Q: What does r2SCAN+rVV10 give for Sr2AuBi (space group Fm-3m)?
A: The computed E_gap is 0.62 eV.

Q: What does HSE06 give for Sb₂O₃ (space group Pccn)?
A: The computed E_gap is 3.19 eV.
In experiments on Sb2O3 (Pccn), the optical gap is 3.3 eV (orthorhombic).

Q: What does HSE06 give for perovskite KTaO₃?
A: The computed E_gap is 3.59 eV.
Experiment gives KTaO3 (Pm-3m) a band gap of 3.5 eV (perovskite).

Q: What does HSE06 give for CoCl2 (space group Pa-3)?
A: The computed E_gap is 3.73 eV.
In the lab, CoCl2 (R-3m) shows an optical gap of 3.35 eV (single crystal, charge-transfer absorption edge).

Task: estimate the r2SCAN result for Ba6V2W2O17 (space group P63/mmc).
Answer: computed E_gap 3.76 eV

Q: What does r2SCAN give for TiVO₄ (space group Cm)?
A: The computed E_gap is 0.00 eV.

Q: What does DD-r2SCANH with spin-orbit coupling give for CsAgCl2 (space group P2/m)?
A: The computed E_gap is 6.04 eV.
As measured, CsAgCl2 (Cmcm) has an optical gap of 4.38 eV (powder, indirect, microcrystals grown with NaCl additive (Na/Ag = 0.5), Tauc plot).

Q: What does HSE06 give for BaMgSi (space group I4₁md)?
A: The computed E_gap is 0.23 eV.

Q: What does r2SCAN+rVV10 give for CuPt-ordered Ga2AsP (space group R3m)?
A: The computed E_gap is 1.50 eV.
When Ga2AsP (alloy, F-43m) is measured, the band gap is 2.0 eV (300 K).

Task: estimate the r2SCAN result for Cs₃RhO₃ (space group P-1).
Answer: computed E_gap 0.57 eV

Task: estimate the r2SCAN+rVV10 result for Sr₃GaP₃ (space group Cmce).
Answer: computed E_gap 0.98 eV

Task: estimate the HSE06 result for PdBrF (space group P3m1).
Answer: computed E_gap 2.31 eV